compound & space group & functional & remark & result & experiment \\
\hline
P$_2$S$_6$Sn & R3 & r2SCAN+rVV10 & - & calculated smallest direct band-gap energy E$_g$,dir 1.73 eV; calculated band gap in the presence of spin-orbit coupling 1.56 eV & band gap = 2.3 eV (layered rhombohedral R3, single crystal, UV-Vis-NIR transmission) \\
Sr2RuO5 & Pnma & r2SCAN meta-GGA & - & calculated smallest direct band-gap energy E$_g$,dir 0.28 eV & - \\
BaBeO$_4$Si & Cm & r2SCAN meta-GGA & - & calculated smallest direct band-gap energy E$_g$,dir 5.27 eV & - \\
S$_6$Sc$_3$Y & P2$_1$/m & r2SCAN meta-GGA & - & calculated smallest direct band-gap energy E$_g$,dir 1.03 eV & - \\
Cs$_6$Fe$_2$O$_5$ & C2/m & r2SCAN+U+rVV10 & - & calculated smallest direct band-gap energy E$_g$,dir 2.44 eV & - \\
BiBrO$_2$Sr & Cmcm & r2SCAN meta-GGA & - & calculated smallest direct band-gap energy E$_g$,dir 3.92 eV; calculated band gap in the presence of spin-orbit coupling 3.44 eV & - \\
BiCu$_2$O$_6$P & Pnma & r2SCAN meta-GGA & - & calculated smallest direct band-gap energy E$_g$,dir 1.40 eV; calculated band gap in the presence of spin-orbit coupling 1.31 eV & - \\
As$_4$BeMgSi$_2$ & I$\bar{4}$ & r2SCAN meta-GGA & - & calculated smallest direct band-gap energy E$_g$,dir 1.48 eV & - \\
CrF$_6$In$_3$ & R$\bar{3}$ & r2SCAN+U & - & calculated smallest direct band-gap energy E$_g$,dir 1.53 eV & - \\
CaF$_5$Pd & C2/c & r2SCAN meta-GGA & - & calculated smallest direct band-gap energy E$_g$,dir 1.24 eV & - \\
BaF$_4$Mg & Cmcm & r2SCAN meta-GGA & - & calculated smallest direct band-gap energy E$_g$,dir 8.16 eV & BaF4Mg (Cmc21): optical gap = 9.5 eV (absorption onset from transmission and excitation spectra) \\
HfP$_2$S$_6$ & Fdd2 & r2SCAN+rVV10 & - & calculated smallest direct band-gap energy E$_g$,dir 2.70 eV; calculated band gap in the presence of spin-orbit coupling 2.57 eV & - \\
KO$_4$PSr & Pnma & r2SCAN meta-GGA & - & calculated smallest direct band-gap energy E$_g$,dir 6.09 eV & - \\
LaNbO4 & P2/c & r2SCAN meta-GGA & - & calculated smallest direct band-gap energy E$_g$,dir 4.06 eV & LaNbO4 (monoclinic fergusonite, C2/c): band gap = 4.35 eV (powder, UV-vis diffuse reflectance) \\
B$_5$CuO$_{10}$Tm & Ibam & r2SCAN meta-GGA & 4f levels left out & calculated smallest direct band-gap energy E$_g$,dir 1.81 eV & - \\
Bi3AsS6 & P21/m & r2SCAN+rVV10 & - & calculated smallest direct band-gap energy E$_g$,dir 0.81 eV; calculated band gap in the presence of spin-orbit coupling 0.60 eV & - \\
Ba$_2$LaO$_6$Sb & C2/m & r2SCAN meta-GGA & - & calculated smallest direct band-gap energy E$_g$,dir 4.82 eV; calculated band gap in the presence of spin-orbit coupling 4.80 eV & - \\
CuInSTe & I2$_1$2$_1$2$_1$ & r2SCAN+rVV10 & - & calculated smallest direct band-gap energy E$_g$,dir 0.21 eV; calculated band gap in the presence of spin-orbit coupling 0.12 eV & - \\
Sc3Ga5O12 & Ia-3d & r2SCAN meta-GGA & - & calculated smallest direct band-gap energy E$_g$,dir 4.23 eV & - \\
F$_6$In$_2$Zr & C2/m & r2SCAN+rVV10 & - & calculated smallest direct band-gap energy E$_g$,dir 3.11 eV & - \\
GaNbO$_4$ & Pnc2 & r2SCAN meta-GGA & - & calculated smallest direct band-gap energy E$_g$,dir 3.69 eV & - \\
GeO$_2$ & Ama2 & r2SCAN meta-GGA & - & calculated smallest direct band-gap energy E$_g$,dir 4.58 eV & GeO2 (rutile, P42/mnm): band gap = 4.6 eV (single crystal, spectroscopic ellipsometry) \\
CuF$_6$Ni & R$\bar{3}$ & r2SCAN+U & - & calculated smallest direct band-gap energy E$_g$,dir 1.65 eV & - \\
brownmillerite Ca$_2$FeGaO$_5$ & - & r2SCAN+U & - & calculated smallest direct band-gap energy E$_g$,dir 2.33 eV & - \\